Computed values

crystal  symmetry  system  experiment  theory  V/N [Å^3/atom]
Nb$_{4}$B$_{2}$SnTe  P-6m2  [11-20] axis strained uniaxially by +1.2%  -  r²SCAN+SOC  16.8
AgAl$_{3}$ intermetallic  Pmmm  -  -  BEEF-vdW  17.0
GaAl$_{2}$P$_{2}$As  Imm2  -  -  LDA  20.8
WMoNiAl intermetallic  F-43m  -  -  GGA-PBEsol  14.0
Al4PAs3  Pmm2  -1.5% uniaxial strain along [001]  -  r²SCAN  22.1
Rb2Ag2ThS4  C2/m  -  -  PET-OMat-S (machine-learned potential)  27.0
Sr$_{2}$AlAsO$_{6}$  Fm-3m  [111] axis strained uniaxially by +1%  -  PET-OMat-S (machine-learned potential)  11.2
magnesium aluminum niobium oxide (Mg$_{2}$AlNbO$_{6}$)  Fm-3m  -  -  SOGGA  10.8
indium aluminum nitride (InAlN$_{2}$)  P-4m2  at p = 6 GPa  -  GGA-PBEsol  12.3
3C-aluminum nitride  -  [111] axis strained uniaxially by -0.75%  unstrained AlN (P63mc): volume = 10.43 Å³/atom (diffraction)  GGA-PBEsol  10.4
RbAu  Fm-3m  -  RbAu (Pm-3m): volume = 34.64 Å³/atom (diffraction)  LDA  35.7
wurtzite magnesium telluride  -  [11-20] axis strained uniaxially by -3%  unstrained MgTe (P63mc): volume = 33.00 Å³/atom (diffraction)  r²SCAN  33.4
hafnium tantalum germanide (HfTaGe)  Fmmm  -  -  LDA  17.1
HgTe (mercury telluride)  F-43m  at p = 4 GPa  HgTe (F-43m) at ambient pressure: volume = 33.85 Å³/atom (diffraction)  r²SCAN-L  33.4
SiSn  P-6m2  -  -  MACE-MPA-0 (machine-learned potential)  27.6
MgCdPb2P4  I-4  -  -  PET-MAD-S 1.6 (machine-learned potential)  26.8
CrMo intermetallic  Fd-3m  -  -  OFR2  13.4
hafnium titanium nitride (Hf$_{2}$TiN)  P6$_{3}$/mmc  -  -  HSE  16.2
Ba$_{2}$NI  P6$_{3}$/mmc  at p = 0.5 GPa  -  r²SCAN  31.6
molybdenum vanadium tantalum carbide (MoV$_{2}$TaC$_{4}$)  R3m  -  -  r²SCAN+SOC  9.9
Y$_{2}$TeS  R-3m  -  -  HSE  24.8
Sc$_{3}$LaAl$_{8}$ intermetallic  P3m1  -  -  r²SCAN  19.2
Mg$_{4}$LaAg intermetallic  P4/mmm  -  -  GGA-PBEsol  23.0
hafnium ruthenium nitride (HfRuN)  P4/nmm  -  -  OFR2  12.4